{"compound": "C6H10Br2N2Pt", "space_group": "No. 14", "method": "HSE06+D3", "unit cell dimension a [Å]": 10.15, "b lattice parameter [Å]": 8.925, "c-axis lattice parameter [Å]": 11.41, "density ρ [g/cm³]": 3.069, "average distance from each atom to its closest neighbor [Å]": 1.271, "lattice angle β of the conventional cell [deg]": 103.0, "measured": "a = 10.037, b = 9.073, c = 11.49 Å (single crystal, 190 K, single-crystal X-ray diffraction, on the paper's own axes)"}
{"compound": "Zr2Ta2NbCo", "space_group": "No. 12", "system": "ε_[001] = +2%, uniaxial", "method": "LDA (VWN)", "DOS within ~0.2 eV of EF [states/eV per atom]": 0.820}
{"compound": "Rb2CoF4", "space_group": "No. 139", "system": "ε_[110] = -1%, uniaxial", "method": "r²SCAN", "volume per atom [Å3/atom]": 16.5}
{"compound": "K4AuI2Cl", "space_group": "No. 74", "method": "BEEF-vdW", "remark": "doubtful: it includes the strain energy of another functional's geometry", "formation energy [eV per atom]": -1.48}
{"compound": "AgTlO2", "space_group": "R-3m", "method": "r²SCAN", "volume per atom [Å3/atom]": 16.3}
{"compound": "PbCdSe2", "space_group": "No. 26", "method": "r²SCAN", "electron effective mass m* [m_e]": 0.47}
{"compound": "Au2CdSiSe4", "space_group": "No. 121", "method": "HSE", "volume per atom [Å3/atom]": 25.3}
{"compound": "Hg3Be2Te5", "space_group": "No. 166", "method": "r²SCAN", "remark": "doubtful: the k-mesh, or the interpolation on it, may be too coarse", "DOS within ~0.2 eV of EF [states/eV per atom]": 0.526}
{"compound": "Cu2Al5", "space_group": "No. 139", "system": "(100) in-plane biaxial strain of -2.25%", "method": "SevenNet-0 (machine-learned potential)", "volume per atom [Å3/atom]": 14.8}
{"compound": "ScAg4Sn", "space_group": "No. 216", "method": "revTPSS", "DOS within ~0.2 eV of EF [states/eV per atom]": 0.662}
{"compound": "alpha-Ta2C", "method": "HSE", "DOS within ~0.2 eV of EF [states/eV per atom]": 0.186}
{"compound": "ordered In0.8Ga0.2P", "space_group": "No. 166", "system": "keeping the In4GaAs5 lattice", "method": "GGA-PBEsol", "remark": "doubtful", "DOS within ~0.2 eV of EF [states/eV per atom]": 0.555}
{"compound": "Ta5Al2C3", "space_group": "No. 166", "method": "MS-PBEl", "DOS within ~0.2 eV of EF [states/eV per atom]": 0.187}
{"compound": "Cu2BiScSe4", "space_group": "Amm2", "method": "PET-OMAD-S (machine-learned potential)", "volume per atom [Å3/atom]": 24.2}
{"compound": "C6H4BCl3N2Se", "space_group": "No. 12", "method": "r2SCAN+D3(BJ)", "remark": "without LO-TO splitting", "top zone-centre optical mode [1/cm]": 3242}
{"compound": "Ni2AgCu2Al5", "space_group": "No. 12", "system": "(010) in-plane biaxial strain of +2.4%", "method": "GGA-PBEsol", "remark": "doubtful", "E_strain [meV per atom]": 11.05}